How well do first-principles methods describe Pu2Co (P-62m)?

Lattice constant c. Calculations give 4.17 Å with GGA-PBEsol. Experiment gives 3.606 Å (X-ray diffraction).

Lattice constant a. Calculations give 6.928 Å with GGA-PBEsol. In the lab it is 7.902 Å (X-ray diffraction) and 7.732 Å (X-ray diffraction).

Density. Calculations give 15.7 g/cm³ with GGA-PBEsol. Experiment gives 14 g/cm³ (Fe2P type, X-ray).